First-principles data

* Rb₂TeI₂Cl₄ (P1̄): r²SCAN+rVV10 static relative permittivity 9
* NaTbSiO₄ (Pnma): r2SCAN static relative permittivity 8
* K₅AuP₂ (P6₃/mmc): r²SCAN+rVV10 static relative permittivity 11
* K₂Hg₃Sn₂F₁₂ (C2/m): r2SCAN static relative permittivity 12
* Rb₃Au₃P₂ (R3̄m): r²SCAN+rVV10 static relative permittivity 11
* Rb3NbTe4 (Pnma): r²SCAN+rVV10 static relative permittivity 8
* CaMgTi₂O₆ (R3): r2SCAN static relative permittivity 26
* tantalum oxide triiodide (TaOI₃) (C2/m): r²SCAN+rVV10 static relative permittivity 24
* Sc2GaSe2F5 (I-4m2): r2SCAN static relative permittivity 11
* AuSiP (P6₃mc): HSE06 static relative permittivity 12
* potassium tetrabromoaluminate (KAlBr₄) (I4₁/a): r²SCAN+rVV10 static relative permittivity 6
* TlSbO₂ (C2/c): r²SCAN+rVV10 static relative permittivity 15
* Pb₂CdF₆ (P3̄m1): r2SCAN static relative permittivity 20
* diyttrium trisulfate (Y₂(SO₄)₃) (Pbcn): r2SCAN static relative permittivity 6
* caesium hexafluorohafnate (Cs₂HfF₆) (P3̄m1): r2SCAN static relative permittivity 7
* Pr₂CoScO₆ (P2₁/c): r2SCAN static relative permittivity 20
* scheelite holmium vanadate: PBEsol static relative permittivity 16; vs expt.: HoVO4 (I41/amd): static permittivity = 13.3 (polycrystal, microwave dielectric measurement)
* Cu3PSe3S (Pmn21): r2SCAN static relative permittivity 12
* NaNdTi2O6 (Pmc21): r2SCAN static relative permittivity 75; vs expt.: Nd0.5Na0.5TiO3 (alloy, Pnma): static permittivity = 98 (ceramic, microwave frequency)
* sodium orthophosphate (Na₃PO₄) (Pnma): r2SCAN static relative permittivity 7
* Cs2WO4 (Pnma): r2SCAN static relative permittivity 7
* Bi₂ZnPdO₆ (C2/c): r2SCAN static relative permittivity 40
* RbAuO2 (Cmcm): HSE06 static relative permittivity 6
* CuGa₃P₂S₂ (P4̄m2): r²SCAN+rVV10 static relative permittivity 11
* AlSi₂O₄(PO₄) (P1): r2SCAN static relative permittivity 4
* YTeBr (Pmmn): r²SCAN+D4 static relative permittivity 11
* Li₂ZrBr₆ (P3̄1m): r²SCAN+rVV10 static relative permittivity 8
* Lu3Ge2F17 (P-1): r2SCAN static relative permittivity 7
* thallium monofluoride (TlF) (Pbcm): r²SCAN+rVV10 static relative permittivity 20
* YOBr (P4/nmm): r2SCAN static relative permittivity 13
* Sr₃Zn₃As₄ (I4̄3d): r²SCAN+rVV10 static relative permittivity 27
* CaNbO₃(OH) (Pca2₁): r2SCAN static relative permittivity 20